formula & space group & system & functional & remark & result & measured \\
\hline
YSc2AlN4 & R-3m & - & PBEsol & - & volume per atom 11.2 Å³ per atom & - \\
Ta2Nb4S15 & Cm & - & SevenNet-l3i5 (machine-learned potential) & - & volume per atom 23.3 Å³ per atom & - \\
1:2 ordered perovskite Ba3CaTa2O9 & - & - & PBEsol & - & E_f -3.14 eV per atom & - \\
Ga2PAs & Pmn21 & - & LDA+SOC & - & directionally averaged hole effective mass (harmonic mean) 0.128 m_e & - \\
rhombohedral perovskite KNbO3 & - & - & HSE06@PBE & - & theoretical minimum direct band gap 4.826 eV & - \\
wurtzite InP & P63mc & +2.25% shear strain between [11-20] and [1-100] & PET-OMat-S (machine-learned potential) & without LO-TO splitting & maximum zone-center phonon frequency (no LO-TO splitting) 312 cm-1 & InP (F-43m): highest zone-centre phonon = 304 cm⁻¹ (at room temperature, by Raman scattering, on a single crystal) \\
inverse trirutile Cr2WO6 & P42/mnm & collinear AFM, moments changing sign from one (100) plane to the next & RPBE & doubtful: it includes the strain energy of another functional's geometry & energy referenced to the state obtained from a ferromagnetic (FM) initial guess 27.86 meV per Cr atom & - \\
ScTi2FeO6 & R3 & - & r2SCAN & - & D(E) averaged from about 0.2 eV below to about 0.2 eV above E_F 0.230 states/eV per atom; spin polarization near the Fermi level -99.94 %; largest atomic spin magnetic moment 3.629 μB & - \\